DFT results

InGa2N3 (Imm2) by RPBE => atomic volume 13.6 Å³ per atom
BeLa3PS4 (P-43m, No. 215), +2.4% biaxial strain in the (111) plane by DFT-PBEsol => atomic volume 25.6 Å³ per atom
Ag2Nb4O11 (C2/m) by r2SCAN+rVV10 => atomic volume 13.5 Å³ per atom [experiment: Ag2Nb4O11 (Cc): volume = 12.12 Å³/atom (diffraction)]
AgCuCoF6 (P42nm) by PBE+U => atomic volume 13.0 Å³ per atom
CrFeNi2 (Pmmm, No. 47), +0.8% biaxial strain in the (001) plane by SevenNet-l3i5 (machine-learned potential) => atomic volume 11.1 Å³ per atom
Bi2Si3O9 (P63/m) by MACE-MPA-0+D3(BJ) (machine-learned potential) => atomic volume 13.9 Å³ per atom
Ge4Ni3Pt (R3, No. 146) by MACE-MPA-0 (machine-learned potential) => atomic volume 13.9 Å³ per atom
IrNi3Si4 (Pm, No. 6), -2% biaxial strain in the (100) plane by GFN1-xTB (tight binding) (remark: doubtful: it relaxed to a cell whose proportions differ from the given one's by over 8%) => atomic volume 14.0 Å³ per atom
CoFeNi2 (Pmma, No. 51) by EAM (force field) => atomic volume 11.2 Å³ per atom
Cd2MgO4Sn (Amm2, No. 38), -2% uniaxial strain along [010] by MACE-MPA-0+D3(BJ) (machine-learned potential) (remark: doubtful: it relaxed to a cell whose proportions differ from the given one's by over 8%) => atomic volume 14.5 Å³ per atom
GeSb2SeTe3 (R3m, No. 160) by rev-vdW-DF2 => atomic volume 29.8 Å³ per atom
MgAl2O4 (R3m), -0.5% biaxial strain in the (0001) plane by rigid-ion Morse (force field) => atomic volume 9.2 Å³ per atom [experiment: unstrained MgAl2O4 (Fd-3m): volume = 9.87 Å³/atom (diffraction)]
NbRu2Ti (Fm-3m, No. 225) by rSCAN => atomic volume 15.1 Å³ per atom
Hg3SeTe2 (P3m1, No. 156), -2.4% uniaxial strain along [0001] by optB88-vdW => atomic volume 34.2 Å³ per atom
MoS8TaW2 (P-6m2, No. 187), -0.5% biaxial strain in the (0001) plane by GFN1-xTB (tight binding) => atomic volume 17.0 Å³ per atom
C2CrTa (P4/mmm, No. 123) by DFT-PBE => atomic volume 10.3 Å³ per atom
Ag2Cu4Ni (I4mm, No. 107), -3% biaxial strain in the (001) plane by DFT-PBEsol => atomic volume 12.6 Å³ per atom
SnGeTe2 (R3m) by DFT-PBEsol => atomic volume 28.6 Å³ per atom
Ta3CN2 (Ima2) by PET-OMat-S (machine-learned potential) => atomic volume 11.8 Å³ per atom
AsGa3N4 (P3m1, No. 156) by DFT-PBE => atomic volume 13.0 Å³ per atom
hexagonal dichromium nitride, +0.75% biaxial strain in the (0001) plane by DFT-PBEsol => atomic volume 9.4 Å³ per atom [experiment: unstrained Cr2N (P-31m): volume = 9.97 Å³/atom (diffraction)]
ScGaN2 (P-6m2) by PET-OMat-S (machine-learned potential) => atomic volume 12.6 Å³ per atom
LiMgGa2Ge2 (P3m1) by PET-OMat-S (machine-learned potential) => atomic volume 18.8 Å³ per atom
α-titanium (P6_3/mmc, No. 194) by DFT-PBE => atomic volume 17.4 Å³ per atom [experiment: volume = 17.66 Å³/atom (diffraction)]
zinc blende gallium arsenide (F-43m, No. 216) by DFT-r2SCAN => atomic volume 22.9 Å³ per atom [experiment: volume = 22.59 Å³/atom (diffraction)]
ordered Hf0.25Ti0.75Si (Pmmm, No. 47), at 5 GPa by DFT-r2SCAN => atomic volume 14.6 Å³ per atom
Sc2InYN4 (P2/m) by PET-MAD-S 1.6 (machine-learned potential) => atomic volume 12.5 Å³ per atom
CdCuO7V2 (C2, No. 5) by SevenNet-l3i5 (machine-learned potential) => atomic volume 13.4 Å³ per atom
Ta3NbTi2C6 (C2), at 10 GPa by optB88-vdW => atomic volume 10.6 Å³ per atom
AlIn2N4Y (Cm, No. 8) by PET-OMat-S (machine-learned potential) => atomic volume 15.1 Å³ per atom
Ba2O6SnTi (P4mm, No. 99), started as Pm by SevenNet-0 (machine-learned potential) => atomic volume 14.1 Å³ per atom
BiO4Se2Y3 (Amm2, No. 38), +1% biaxial strain in the (010) plane by PET-MAD-S 1.6 (machine-learned potential) => atomic volume 18.1 Å³ per atom